First-principles data

Q: What does WC give for monoclinic B7CCrV [Pm] (+2.25% biaxial strain in the (001) plane)?
A: The mean density of states in a window of roughly ±0.2 eV centred on E_F is 0.154 states/eV per atom, the energy relative to the unstrained structure is 14.53 meV per atom and the mean in-plane stress (negative in compression) is 12.95 GPa.

Task: estimate the GGA-PBEsol result for CaF2 [Fm-3m] (+4.5% shear strain between [001] and [110]) (remark: doubtful).
Answer: hole conductivity effective mass (directional harmonic mean) 1.909 mₑ

Task: estimate the GGA-PBEsol result for orthorhombic Ba3O9Ti2Zr [Amm2] (+2% biaxial strain in the (001) plane).
Answer: volume 14 Å^3/atom

Q: What does PET-OMat-S (machine-learned potential) give for hexagonal tungsten phosphide (WP) [P-6m2]?
A: The Voigt–Reuss–Hill shear modulus is 145.4 GPa, the Hill-averaged Young's modulus is 360.8 GPa, the C11 is 362.1 GPa, the C12 is 122.0 GPa, the C13 is 155.1 GPa and the C33 is 542.4 GPa.

Task: estimate the HSE result for Sr2HfSnO6 [Fm-3m].
Answer: calculated E_g 5.5 eV

Q: What does GGA-PBEsol give for cubic Bi2Rb [Fd-3m]?
A: The volume is 36 Å^3/atom.

Q: What does GLLB-SC give for triclinic AgBr8In2Rb [P-1] (at 2 GPa)?
A: The calculated minimum direct energy gap is 2.249 eV.

Task: estimate the MACE-MPA-0 (machine-learned potential) result for tetragonal tin disulfide (SnS2) [P42/mnm] (remark: without LO-TO splitting).
Answer: highest phonon wavenumber at q = 0 (without LO–TO splitting) 324 cm-1
When SnS2 (P-3m1) is measured, the highest zone-centre phonon is 339 cm⁻¹ (single crystal, room-temperature far-infrared reflectivity).